formula	space group	case	method	remark	result	experiment
Ru2Ti2CN	Pm	-	PBEsol	doubtful: it relaxed to a cell whose proportions differ from the given one's by over 8%	volume 11 Å3/atom	-
tungsten fluoride (WF₅)	C2/c, no. 15	(001) in-plane biaxial strain of -1.2%	r2SCAN+rVV10	-	length of lattice vector a 9.244 Å; lattice parameter b 4.866 Å; c 7.537 Å; calculated density 5.989 g/cm3; mean distance to the closest neighbouring atom 1.878 Å; distance from tungsten to the closest atom in its first coordination shell 1.857 Å	-
Ta₃Pt intermetallic	Pm-3n, no. 223	-	HSE06	-	Hill shear modulus 116.4 GPa; VRH-averaged elastic modulus E 301.3 GPa; elastic modulus C11 480.7 GPa; elastic modulus C12 126.4 GPa; elastic modulus C44 87.30 GPa; ν_H 0.295	-
LiNbIrIn intermetallic	F-43m, no. 216	-	PBEsol	-	compression modulus 171 GPa	-
strontium calcium magnesium phosphide (SrCaMgP₂)	Cmc2₁, no. 36	-	r²SCAN	-	calculated band gap 1.5 eV	-
tin silicide (SnSi₅)	Cmc2₁, no. 36	-	HSEsol	-	calculated lowest direct bandgap 0.831 eV	-
HfTa₅Sn₂ intermetallic	P-4m2, no. 115	-	PBEsol	-	density of electronic states g(E) within roughly 0.4 eV on either side of the Fermi level 1.097 states/eV per atom; max. Γ phonon freq. (computed cell) 210.2 cm⁻¹; excess enthalpy over a mechanical mixture of Pm-3n Hf₃Sn and Pm-3n Ta₃Sn 31.08 meV per atom	-
hafnium sulfide (HfS₂)	Fd-3m, no. 227	-	N12-SX	-	calculated band gap 1.4 eV	HfS2 (1T, CdI2-type, P-3m1): band gap 1.99 eV (300 K, optical absorption)
SiSSe	C2/m, no. 12	under an applied pressure of 3 GPa	LDA	doubtful: it relaxed to a cell whose proportions differ from the given one's by over 8%	lowest zone-centre optic mode frequency (negative when imaginary) 86.10 cm⁻¹	-
Fe3PtMn2	Cmmm	on the lattice of Fe3PtPd2	MACE-MPA-0 (machine-learned potential)	-	lowest zone-centre optic mode frequency (negative when imaginary) 102.5 cm⁻¹	-
Al₂InAs₂Sb	Imm2, no. 44	-	r²SCAN	-	max. Γ phonon freq. (computed cell) 356.7 cm⁻¹	-
NaAsS₂	Cc, no. 9	-	LDA	-	Hill shear modulus 12.06 GPa; VRH-averaged elastic modulus E 31.17 GPa; ν_H 0.292; polycrystalline longitudinal elastic wave velocity v_l 3.601 km s⁻¹; shear sound speed (polycrystalline) 1.952 km s⁻¹; Debye temperature from elastic wave velocities 234.1 K	-
Cd2Hg3ZnS6	Cm	-	PBEsol	-	volume 24 Å3/atom	-
Cs2RbK3At6	Cm	-	PBEsol	-	volume 51 Å3/atom	-
Hf₂CS	R3m, no. 160	-	PBEsol	-	volume 14 Å3/atom	-
2H-SnS₂	P-3m1, no. 164	-	vdW-DF3-opt1	-	volume 23 Å3/atom	-